DFT results

When a (010) slab of TiIrO₄ in Cmmm, orthorhombic (6.5 Å slab) is calculated with revPBE (remark: doubtful: it includes the strain energy of another functional's geometry), the specific surface energy is 0.60 J m⁻².
When a (001) slab of CrB-type calcium monosilicide (15.6 Å slab) is calculated with PET-MAD-S 1.6 (machine-learned potential), the specific surface energy is 0.90 J m⁻².
We ran PBE on a (111) slab of La₃Mg in Pm3̄m, cubic (11.6 Å slab) and found that its work function is 3.12 eV.
When a 2D slab of 3R-tungsten disulfide in R3m, rhombohedral (3-layer slab) is calculated with PBE+rVV10L (remark: doubtful), the ionization energy is 5.24 eV. When WS2 (R3m) is measured, the ionisation energy is 5.74 eV (film, 1 layer).
When substitutional vanadium on the W site (site 2 of 4) in ordered WS₁.₅Se₀.₅ in P3m1, trigonal (25% V doping) is calculated with PBEsol (remark: doubtful: the moment doesn't fit the electron count, so bands are partly filled on this k-mesh), the net spin magnetic moment per cell is 0.819 Bohr magnetons and the maximum atom-resolved spin moment is 0.665 Bohr magnetons.
We ran rVV10 on a Mo_Te⁰ center (site 1 of 4) in ordered W₀.₅Mo₀.₅Te₂ in P2₁/m, monoclinic (relative to the pure elements, supercell of 24 atoms) and found that its formation enthalpy is 3.30 eV.
We ran PBE+D3(BJ) on a neutral Se vacancy (site 1 of 3) in Nb2SSe3 in P3m1 (24-atom cell, from the pure elements) and found that its formation enthalpy is 2.47 eV.
When a 2D slab of 2H-tungsten ditelluride (3-layer slab) is calculated with MS2, the reciprocal of the direction-averaged inverse hole effective mass is 0.396 m_0.
We ran PBEsol on a (001) slab of AuSn₂Sb₂ in C2/c, monoclinic (13.0 Å slab) and found that its average nearest-neighbor distance is 2.770 angstrom, its distance between the top and bottom atomic planes of the slab is 12.13 angstrom and its shortest interatomic distance is 2.733 angstrom.
When a 2D slab of WMo₂S₄TeSe is calculated with PBE+rVV10L (remark: doubtful), the E_vac − E_CBM is 3.56 eV.
We ran PET-MAD-S 1.6 (machine-learned potential) on In₂Ga₄AlSb₇ in R3m, rhombohedral and found that its elastic tensor component C44 is 21.65 GPa, its Poisson's ratio ν_H in the Hill approximation is 0.271 and its calculated Vickers hardness (empirical relation) is 3.758 GPa.
We ran PBEsol on a (010) slab of AuAg in Pmmn, orthorhombic (6.1 Å slab) and found that its average nearest-neighbor distance is 2.838 angstrom, its distance between the top and bottom atomic planes of the slab is 4.043 angstrom and its shortest interatomic distance is 2.830 angstrom.
When a Hf_Ta center in ordered Ta₀.₄Nb₀.₆N in P6̄m2, hexagonal (on 1 of 8 sublattice sites) is calculated with PET-MAD-S 1.6 (machine-learned potential), the substitutional energy is -0.74 eV.
We ran PET-OMat-S (machine-learned potential) on a (100) slab of BaFe₂S₄ in I4/m, tetragonal (7.3 Å slab) and found that its specific surface energy is 0.16 J m⁻².
When a (110) slab of chalcopyrite silver indium selenide (8.8 Å slab) is calculated with r2SCAN, the E_vac − E_CBM is 4.45 eV.
When Hf₄TaNb₃Re₄ in P2/m, monoclinic is calculated with PBEsol, the cell volume per atom is 18.0 A^3/atom.